Simulation summary

| compound | symmetry | method | ion-clamped dielectric constant (r²SCAN) | measured |
|---|---|---|---|---|
| NdScO₃ | Pnma | r²SCAN | 4.53 | - |
| Mg3ReH7 | P63/mmc | r²SCAN | 4.54 | - |
| chalcopyrite CuAlTe₂ | - | r²SCAN | 8.58 | - |
| Cd₃Se₂S | Cc | r²SCAN | 6.17 | - |
| BaPbCl₂F₂ | P4mm | r²SCAN | 3.53 | - |
| CdBeS₂ | Pna2₁ | r²SCAN | 5.31 | - |
| BaSe₃ | P4̄2₁m | r²SCAN | 7.25 | - |
| Mg₂SnSiAs₄ | I4̄ | r²SCAN | 9.23 | - |
| rutile GeO₂ | - | r²SCAN | 4.01 | electronic permittivity 4.4 (along c) |
| β-SeO₂ | Pmc2₁ | r²SCAN | 3.98 | - |
| SrBi2O6 | P-31m | r²SCAN | 4.05 | - |
| Rb₆AlSb₃ | P2₁/m | r²SCAN | 6.10 | - |
| Cu₂Ga₂TeSe₃ | C2 | r²SCAN | 10.25 | - |
| Ga₄GeSb₂Te | I4̄2m | r²SCAN | 14.84 | - |
| Mg₂OS | Pmmn | r²SCAN | 4.14 | - |
| CuMg₂InS₄ | I4̄2m | r²SCAN | 5.43 | - |
| zinc-blende ZnS | - | r²SCAN | 5.43 | electronic permittivity 5.13 (cubic) |
| CuAl₅Te₈ | P4̄2m | r²SCAN | 7.73 | - |